PET-MAD-S 1.6 (machine-learned potential) predicts that beta-trisilicon tetranitride (P63/m, no. 176) (under biaxial strain of +1.5% in the (0001) plane) has an energy relative to the unstrained cell of 7.773 meV/atom and a mean in-plane stress, positive in tension of 7.909 GPa.

r2SCAN predicts that CrW3C2N2 (Fmm2) has a calculated band gap of 0.00 eV.

PBEsol gives monoclinic PdCu4Al4Sn (Cm, no. 8) (remark: doubtful: the k-mesh, or the interpolation on it, may be too coarse) a density of states within about 0.2 eV of the Fermi level of 0.235 states/eV per atom.

MS2 gives orthorhombic Cs2PbSnI6 (Pmc21, no. 26) (remark: doubtful: the k-points may have missed a band edge, or a crossing of bands) a calculated band gap of 2.25 eV. Experimentally, Cs2PbSnI6 (alloy, Pnma) has a band gap of 1.35 eV (film, optical absorption onset).

MACE-MPA-0 (machine-learned potential) predicts that double perovskite barium magnesium tungstate (Fm-3m, no. 225) (uniaxially strained by -4.5% along [001], zero transverse strain) has an energy relative to the unstrained cell of 19.54 meV/atom and a uniaxial stress, positive in tension of -10.98 GPa.

LDA gives HfS3 (P21/m) (-2% uniaxial strain along [001]) a calculated smallest direct gap of 1.022 eV. As measured, HfS3 (monoclinic ZrSe3-type, P21/m) has a smallest direct gap of 2.3 eV (nanostructure, UV-vis-NIR absorption).

PBEsol gives cubic CuRh2O4 (Fd-3m, no. 227) (under biaxial strain of +0.5% in the (001) plane) a net moment of 0.11 μB/atom.

PET-MAD-S 1.6+D3(BJ) (machine-learned potential) predicts that trigonal Mo2SeTe3 (P3m1, no. 156) (+2% uniaxial strain parallel to [11-20]) has a volume of 24.5 Å³/atom.

PET-MAD-S 1.6 (machine-learned potential) predicts that rhombohedral PbSnPBi (R3m, no. 160) (remark: doubtful: it relaxed to a cell whose proportions differ from the given one's by over 8%) has a lowest optical phonon at the zone centre (negative if imaginary) of 32.10 cm⁻¹.

PBE predicts that trigonal TiIr2Al3 (P-3m1, no. 164) has a density of states within about 0.2 eV of the Fermi level of 0.626 states/eV per atom.

PBEsol predicts that orthorhombic monocalcium ferrite (Cmcm, no. 63) (+2% uniaxial strain parallel to [001]) has a longest distance from O to its first shell of neighbours of 2.080 Å and a mean transverse strain of -0.479 %.

PBEsol predicts that monoclinic W3Hf2Si10 (C2/m, no. 12) has a density of states within about 0.4 eV of the Fermi level of 0.270 states/eV per atom.